Simulation summary

When monoclinic SnPb2CaTe4 in P2/m (uniaxial [001] strain of +1.2%) is calculated with HSE, the lattice constant a is 7.871 Å, the lattice constant b is 4.546 Å, the lattice constant c is 8.008 Å, the density is 6.660 g/cm³, the mean distance to the nearest neighbour is 3.212 Å and the shortest distance from Pb to its first shell of neighbours is 3.262 Å.

When tetragonal Al2Ga4P3As3 in P-4m2 is calculated with r²SCAN, the lattice constant a is 3.937 Å, the lattice constant c is 16.67 Å, the density is 4.179 g/cm³, the mean distance to the nearest neighbour is 2.396 Å, the shortest distance from As to its first shell of neighbours is 2.436 Å and the longest distance from As to its first shell of neighbours is 2.439 Å.

We ran r²SCAN on monoclinic FeSbS in P2_1/c and found that its lattice constant a is 6.018 Å, its lattice constant b is 5.908 Å, its lattice constant c is 5.996 Å, its density is 7.055 g/cm³, its mean distance to the nearest neighbour is 2.308 Å and its β of the conventional cell is 112.2 °. In the lab, it shows a = 6.049, b = 5.934, c = 6.051 Å (single crystal, single-crystal X-ray diffraction, on the paper's own axes) and a density of 6.72 g/cm³ (gudmundite, measured on natural mineral).

When tetragonal ordered CdSe0.5Te0.5 in I-42d (pressure: 1 GPa) is calculated with HSE, the lattice constant a is 6.309 Å, the lattice constant c is 12.60 Å, the density is 5.714 g/cm³, the mean distance to the nearest neighbour is 2.693 Å, the shortest distance from Te to its first shell of neighbours is 2.811 Å and the longest distance from Te to its first shell of neighbours is 2.811 Å.

We ran GGA-PBEsol on CdHgS2 in P3m1 (-1.2% biaxial strain in the (0001) plane) and found that its lattice constant a is 4.100 Å, its lattice constant c is 6.827 Å, its density is 6.300 g/cm³, its mean distance to the nearest neighbour is 2.524 Å, its shortest distance from S to its first shell of neighbours is 2.517 Å and its longest distance from S to its first shell of neighbours is 2.538 Å.

When rhombohedral ordered HgSe0.75Te0.25 in R3m (+1.2% (11-20) biaxial strain) is calculated with r²SCAN, the lattice constant a is 4.469 Å, the lattice constant c is 44.04 Å, the density is 7.724 g/cm³, the mean distance to the nearest neighbour is 2.703 Å, the shortest distance from Te to its first shell of neighbours is 2.803 Å and the longest distance from Te to its first shell of neighbours is 2.853 Å.

We ran r²SCAN on Sr3CaS4 in Pm-3m and found that its lattice constant a is 5.967 Å, its density is 3.371 g/cm³ and its mean distance to the nearest neighbour is 2.983 Å.

When orthorhombic Pb8SSe6Te in Cmmm is calculated with r²SCAN, the lattice constant a is 8.762 Å, the lattice constant b is 24.80 Å, the lattice constant c is 4.380 Å, the density is 7.995 g/cm³ and the mean distance to the nearest neighbour is 3.071 Å.